Crystal & Symmetry & lab value & Theory & Formation energy [eV per atom] \\
\hline
tetragonal Cd$_{7}$HgRb$_{24}$I$_{40}$ & I$\bar{4}$m2 & - & HSEsol & -1.3 \\
triclinic SnTi$_{7}$Ca$_{32}$N$_{32}$ & P1 & - & r2SCANh & -1.3 \\
marcasite-type NiSe2 & Pnnm & NiSe2 (Pa-3): formation enthalpy = -109 kJ/mol, or -0.376 eV per atom (give or take 0.044, at 298 K) & DFT-r2SCAN & -0.3 \\
rhombohedral Mo$_{2}$VC$_{2}$ & R$\bar{3}$m & - & DFT-r2SCAN & -0.3 \\
orthorhombic Al$_{4}$CO$_{4}$ & Cmc2$_{1}$ & formation enthalpy = -2303 kJ/mol, or -2.652 eV/atom (powder, 298.15 K, vapour pressure measurements) & r2SCAN+rVV10 & -2.5 \\
hexagonal YRbSe$_{2}$ & P6$_{3}$/mmc & - & DFT-r2SCAN & -2.0 \\
Ruddlesden-Popper Cr$_{2}$Sr$_{3}$O$_{7}$ & - & - & DFT-r2SCAN & -2.8 \\
hexagonal Tl$_{3}$CO$_{3}$F & P6$_{3}$/m & - & r2SCAN+rVV10 & -1.4 \\